First-principles data

Compound	Space group	System	Theory	Result	lab value
B11 AuTi(100) surface	-	8.3 Å film	HISS	density of states within about 0.2 eV of the Fermi level 0.638 states/eV per atom	-
Al₄MoTi	-	(001) film, about 12 Å thick ({001} on the underlying tetragonal axes), with Ni for the outermost Ti	r2SCAN meta-GGA	density of states within about 0.2 eV of the Fermi level 0.601 states/eV per atom	-
hexagonal Cu₂SnZr(101̄0) surface	P6₃/mmc	7.4 Å film	HSE12s	density of states within about 0.2 eV of the Fermi level 0.385 states/eV per atom	-
corundum-type vanadium sesquioxide(112̄0) surface	R3̄c	9.5 Å film	r2SCAN meta-GGA	density of states within about 0.2 eV of the Fermi level 0.354 states/eV per atom; spin polarisation near the Fermi level 100 %; largest spin moment on one atom 1.839 μB	-
rhombohedral Al₃Pt₄Sc(112̄0) surface	R3̄m	10.7 Å film	r2SCAN meta-GGA	density of states within about 0.2 eV of the Fermi level 0.365 states/eV per atom	-
orthorhombic MoPtTi₃	Cmcm	-	r²SCAN+rVV10+SOC	density of states within about 0.2 eV of the Fermi level 0.704 states/eV per atom	-
tetragonal DyGe₂Mn₂	I4/mmm	-	r2SCAN meta-GGA	density of states within about 0.2 eV of the Fermi level 0.833 states/eV per atom; spin polarisation near the Fermi level -65.96 %; largest spin moment on one atom 4.614 μB	ordered moment = 10.2 μB (for Dy, neutron diffraction)
Zr5Zn	P4/mmm	-	r²SCAN+rVV10+SOC	density of states within about 0.2 eV of the Fermi level 1.230 states/eV per atom	-